DFT results

Formula  Symmetry  System  Theory  Remark  Result  lab value
WSSe  Cm  biaxially strained by -1.6% in the (100) plane  PBE+D3(BJ)  -  lattice constant a 25.72 Å; lattice constant b 3.165 Å; lattice constant c 5.479 Å; density 8.990 g/cm³; mean distance to the nearest neighbour 2.441 Å; shortest distance from W to its first shell of neighbours 2.396 Å  -
Mn2NiS2Se  P3m1  biaxially strained by +1% in the (11-20) plane  GGA-PBEsol  doubtful  lattice constant a 3.512 Å; lattice constant c 8.644 Å; density 5.657 g/cm³; mean distance to the nearest neighbour 2.413 Å; shortest distance from Ni to its first shell of neighbours 2.281 Å; longest distance from Ni to its first shell of neighbours 2.285 Å  -
SrYV3O7  Cmm2  -  PBE+U  -  lattice constant a 11.29 Å; lattice constant b 11.74 Å; lattice constant c 5.462 Å  -
Pb2ZrTiO6  Pmm2  biaxially strained by -2.4% in the (010) plane  GGA-PBE  -  lattice constant a 3.932 Å; lattice constant b 8.112 Å; lattice constant c 4.357 Å; density 7.761 g/cm³; mean distance to the nearest neighbour 2.044 Å; shortest distance from Ti to its first shell of neighbours 1.761 Å  -
SnSi7C8  R3m  -1% uniaxial strain along [11-20]  GGA-PBE  -  lattice constant a 3.153 Å; lattice constant c 62.28 Å; density 3.845 g/cm³; mean distance to the nearest neighbour 1.902 Å; shortest distance from Sn to its first shell of neighbours 2.053 Å; longest distance from Sn to its first shell of neighbours 2.211 Å  -
BaPbSn2O6  P4/mmm  -  r²SCAN  -  lattice constant a 4.109 Å; lattice constant c 8.211 Å; density 8.119 g/cm³; mean distance to the nearest neighbour 2.219 Å; shortest distance from O to its first shell of neighbours 2.033 Å; longest distance from O to its first shell of neighbours 2.072 Å  -
CsLiH4SO5  Cm  biaxially strained by -3% in the (001) plane  GGA-PBE  -  lattice constant a 11.78 Å; lattice constant b 5.576 Å; lattice constant c 4.908 Å; density 2.752 g/cm³; mean distance to the nearest neighbour 1.429 Å; shortest distance from Li to its first shell of neighbours 1.940 Å  CsLiH4SO5 (Cm): a = 11.927, b = 5.67, c = 4.828 Å (diffraction structure determination, on the paper's own axes)
TiMoN2  P-6m2  biaxially strained by +0.8% in the (0001) plane  GGA-PBE  -  lattice constant a 2.889 Å; lattice constant c 5.562 Å; density 7.096 g/cm³; mean distance to the nearest neighbour 2.162 Å; shortest distance from Mo to its first shell of neighbours 2.152 Å; longest distance from Mo to its first shell of neighbours 2.152 Å  -
TaSi4C5  P3m1  biaxially strained by +0.75% in the (0001) plane  r²SCAN  -  lattice constant a 3.161 Å; lattice constant c 13.04 Å; density 5.200 g/cm³; mean distance to the nearest neighbour 1.920 Å; shortest distance from Ta to its first shell of neighbours 2.036 Å; longest distance from Ta to its first shell of neighbours 2.158 Å  -
MoNbAl4  P2  at a pressure of 2.5 GPa  GGA-PBE  -  lattice constant a 4.907 Å; lattice constant b 6.888 Å; lattice constant c 8.475 Å; density 5.161 g/cm³; mean distance to the nearest neighbour 2.645 Å; shortest distance from Mo to its first shell of neighbours 2.619 Å  -
Mn3FeNi4  P4/mmm  -1% biaxial strain in the (001) plane  GGA-PBEsol  -  lattice constant a 2.671 Å; lattice constant c 12.96 Å; density 8.185 g/cm³; mean distance to the nearest neighbour 2.485 Å; shortest distance from Ni to its first shell of neighbours 2.472 Å; longest distance from Ni to its first shell of neighbours 2.671 Å  -
AlB2N3  C2/m  at a pressure of 0.5 GPa  r²SCAN+rVV10  -  lattice constant a 13.57 Å; lattice constant b 2.659 Å; lattice constant c 8.058 Å; density 2.472 g/cm³; mean distance to the nearest neighbour 1.486 Å; shortest distance from B to its first shell of neighbours 1.409 Å  -
GaAlNP  Pmm2  -  GGA-PBE  -  lattice constant a 3.510 Å; lattice constant b 3.576 Å; lattice constant c 4.951 Å; density 3.786 g/cm³; mean distance to the nearest neighbour 2.085 Å  -
Nb2CN  Imma  -  GGA-PBE  -  lattice constant a 4.429 Å; lattice constant b 4.449 Å; lattice constant c 17.95 Å; density 7.957 g/cm³; mean distance to the nearest neighbour 2.195 Å; shortest distance from C to its first shell of neighbours 2.172 Å  -
low cristobalite (SiO2)  -  -1.5% uniaxial deformation along [001]  GGA-PBE  -  lattice constant a 5.085 Å; lattice constant c 7.004 Å; density 2.203 g/cm³; mean distance to the nearest neighbour 1.625 Å; shortest distance from Si to its first shell of neighbours 1.625 Å; longest distance from Si to its first shell of neighbours 1.625 Å  unstrained SiO2 (cristobalite, P41212): density 2.26 g/cm³ (X-ray density, phase in fly ash sintered at 1200 C, X-ray diffraction); unstrained SiO2 (low cristobalite, P41212): a = 4.973, c = 6.927 Å (from used silica brick, X-ray diffraction)
Ge3Si3N8  Pm  -1.5% biaxial strain in the (001) plane  r²SCAN  -  lattice constant a 7.692 Å; lattice constant b 2.948 Å; lattice constant c 7.872 Å; density 4.411 g/cm³; mean distance to the nearest neighbour 1.757 Å; shortest distance from Si to its first shell of neighbours 1.728 Å  -
Cs2LiCoF6  R-3m  -1% biaxial strain in the (0001) plane  GGA-PBEsol  -  lattice constant a 6.036 Å; lattice constant c 29.12 Å; density 4.833 g/cm³; mean distance to the nearest neighbour 2.170 Å; shortest distance from Cs to its first shell of neighbours 3.004 Å; longest distance from Cs to its first shell of neighbours 3.107 Å  -
FeOCl-type ZrNBr  -  biaxially strained by -0.8% in the (001) plane  r²SCAN+D3(BJ)  -  lattice constant a 3.581 Å; lattice constant b 4.072 Å; lattice constant c 8.759 Å; density 4.813 g/cm³; mean distance to the nearest neighbour 2.337 Å; shortest distance from Zr to its first shell of neighbours 2.129 Å  ZrNBr (Pmmn): a = 3.581, b = 4.116, c = 8.701 Å (diffraction, on the paper's own axes)
NaLaTi2O6  P4/mmm  -  DFT-LDA  -  lattice constant a 3.818 Å; lattice constant c 7.737 Å; density 5.206 g/cm³; mean distance to the nearest neighbour 2.060 Å  -
Nd2Ni7Si4  Pmn21  -  GGA-PBE  -  lattice constant a 3.818 Å; lattice constant b 9.233 Å; lattice constant c 10.66 Å  -
ScGa3O6  Cm  biaxially strained by +2% in the (001) plane  GGA-PBEsol  -  lattice constant a 12.79 Å; lattice constant b 3.172 Å; lattice constant c 5.822 Å; density 5.064 g/cm³; mean distance to the nearest neighbour 1.887 Å; shortest distance from O to its first shell of neighbours 1.835 Å  -
MnFePtCo  P4mm  -4.5% uniaxial deformation along [001]  GGA-PBEsol  -  lattice constant a 2.893 Å; lattice constant c 6.004 Å; density 12.06 g/cm³; mean distance to the nearest neighbour 2.489 Å; shortest distance from Pt to its first shell of neighbours 2.628 Å; longest distance from Pt to its first shell of neighbours 3.054 Å  -
ScNbGe4  I422  -  GGA-PBEsol  -  lattice constant a 5.432 Å; lattice constant c 7.522 Å; density 6.410 g/cm³; mean distance to the nearest neighbour 2.728 Å  -
PdAu2In3  R3m  -  GGA-PBE  -  lattice constant a 4.606 Å; lattice constant c 22.59 Å; density 10.14 g/cm³; mean distance to the nearest neighbour 2.761 Å; shortest distance from In to its first shell of neighbours 2.722 Å; longest distance from In to its first shell of neighbours 3.449 Å  -